According to PET-OMat-S+D3(BJ) (machine-learned potential), MoWS3Se (P3m1, No. 156) (under biaxial strain of -1.6% in the (0001) plane) has an E(ε) − E(0) of 7.617 meV/atom and a mean biaxial stress (tension positive) of -4.342 GPa.

At the PBEsol level, NbP (P-6m2, No. 187) (cell parameters taken from WP) shows a B0 of 281 GPa. In experiments on unstrained NbP (I41md), the bulk modulus is 207 GPa (synchrotron XRD in a diamond anvil cell).

According to rVV10, Nb2Si4C5 (R-3m, No. 166) has a density of states within about 0.4 eV of the Fermi energy of 0.217 states/eV per atom.

According to r²SCAN, CuLiS (F-43m, No. 216) has a computed bandgap energy of 1.37 eV. When CuLiS (phase not stated) is measured, the optical gap is 2.5 eV (assuming forbidden direct transition, sputtered film, optical transmission and reflection).

According to PBEsol, ScAlO3 (Cm) has a lowest zone-center optical phonon frequency (negative if imaginary) of 22.71 cm^-1, a mean high-frequency relative permittivity of 4.062 and a static refractive index n(0) averaged over directions of 2.015.

At the LDA level, In3PAs2 (C2221, No. 20) shows a formation energy of -0.22 eV/atom.

According to PBE, ScLa3O6 (R-3, No. 148) (under biaxial strain of -1.5% in the (11-20) plane) has a c-axis length of 11.34 Å, a density of 5.623 g/cm3, an average distance from each atom to its closest neighbor of 2.220 Å, a shortest La–neighbor distance in the first coordination shell of 2.361 Å, a largest La–ligand distance in the first coordination shell of 2.510 Å and a (11-20) out-of-plane strain of 1.406 %.

At the MACE-MPA-0 (machine-learned potential) level, ordered Ta0.5Nb0.5C (P3m1, No. 156) shows a V/N of 13.1 Å³ per atom.